DFT results

With r2SCAN+U shifted to the HSE06 gap, we obtain for K₃MnAs₂O₈ (space group C2/m, #12) a zero-frequency electronic refractive index of 1.76, an electronic contribution to the dielectric constant of 3.08, a 589 nm refractive index of 1.80, a birefringence in the long-wavelength limit of 0.078, a birefringence Δn at 589 nm of 0.106 and an Abbe coefficient of 23. Calculations on Pr2(HPO3)3·H2O (space group P21/c) with r2SCAN meta-GGA yield a bulk modulus of 54 GPa. With r2SCAN + SOC, we obtain for ilmenite TiCdO₃ (space group R-3, #148) a SOC-corrected r2SCAN band gap of 3.51 eV. Measurements on TiCdO3 (R-3) find a band gap of 4.03 eV (film, 174.85 nm, UV-Vis transmission). Calculations on SnRu₅Hf₄ (space group P4/mmm, #123) with r2SCAN meta-GGA yield an absorption cross section per unit volume of a small sphere in water from 400 to 700 nm of 9.5 μm²/μm³ and an absorption cross section per unit volume of a small sphere in water from 700 to 1350 nm of 3.9 μm²/μm³. With r2SCAN+rVV10, we obtain for KAgAmTe3 (space group Cmcm) an unsigned on-site spin magnetic moment (Am, w/ SOC) of 5.85 Bohr magnetons and an unsigned on-site spin magnetic moment (Te, w/ SOC) of 0.16 Bohr magnetons. Calculations on Tl₃PO₃S (space group P6₃, #173) with r2SCAN+rVV10 yield an electron occupation of the 6s subshell per thallium atom of 1.7, a barycentre of the filled part of the Tl 6s band referenced to the valence band edge E_v of -3.47 eV, an electron occupation of the 6p subshell per thallium atom of 0.8, a barycentre of the filled part of the Tl 6p band referenced to the valence band edge E_v of -2.69 eV, an electron occupation of the 3p subshell per phosphorus atom of 1.2 and a barycentre of the filled part of the P 3p band referenced to the valence band edge E_v of -5.33 eV. With r2SCAN meta-GGA, we obtain for Pd₂Eu₃P₄ (space group C2/m, #12) a heat of formation of -1.17 eV/atom. Calculations on Er₂PbSe₄ (space group Pnma, #62) with r2SCAN+rVV10 shifted to the HSE06 gap (remark: 4f levels left out) yield a theoretical optical absorption onset relative to E_g of 0.40 eV, a direct absorption edge (α = 10 μm⁻¹) of 3.29 eV, a direct absorption coefficient at 589 nm of 0.00 per μm and a photovoltaic efficiency limit of a 0.5 μm film from direct optical transitions of 4.1 %. With r2SCAN meta-GGA, we obtain for CuRhRuSi (space group F-43m, #216) a plasma frequency of 5.74 eV, a v_F,rms of 3.78 ×10⁵ m/s and a ρλ of 6.70 ×10⁻¹⁶ Ω m². With r2SCAN+rVV10, we obtain for Rb₂B₂P₂S₉ (space group Pmn2₁, #31) a NN B–S separation of 1.95 Å, a NN P–S separation of 1.96 Å and a NN Rb–S separation of 3.31 Å. With r2SCAN meta-GGA, we obtain for Sn₂Pd₄CaBa (space group P-6m2, #187) a volume per atom of 23.6 Å3/atom. With r2SCAN meta-GGA, we obtain for Y3RhIr2ZnSn2 (space group Amm2) an absorption cross section per unit volume of a small sphere in water from 400 to 700 nm of 15 μm²/μm³ and an absorption cross section per unit volume of a small sphere in water from 700 to 1350 nm of 6.2 μm²/μm³. Calculations on Al₃Ag₂Y₂ (space group Cmcm, #63) with r2SCAN meta-GGA yield an Y-4d N(E_F) per eV per Y atom of 0.97, an Ag-4d N(E_F) per eV per Ag atom of 0.11 and an Al-3p N(E_F) per eV per Al atom of 0.59. Calculations on Cd₂BaF₇ (space group I4/mmm, #139) with r2SCAN meta-GGA yield a magnetic moment of 0.10 Bohr magnetons per atom. With r2SCAN+U+rVV10, we obtain for SnIn₂MnI₆ (space group R3, #146) an average Bader volume per Mn atom of 13.7 Å3, an average Bader volume per In atom of 34.9 Å3, an average Bader volume per Sn atom of 24.6 Å3 and an average Bader volume per I atom of 48.4 Å3. Calculations on CuKI₂Br₆ (space group P-1, #2) with r2SCAN + SOC yield a valence-band spin splitting of 0.00 meV, a linear spin-splitting coefficient for holes of 0.00 eV Å, a conduction-band spin splitting of 0.00 meV and a conduction-band spin-splitting coefficient α of 0.00 eV Å.